- GeSe (R-3m), sheet, 2 layers: rVV10 valence band maximum below the vacuum level 5.1 eV [experimental value: GeSe (orthorhombic (GeS-type, Pnma)): ionisation energy 5.47 eV (photoemission)]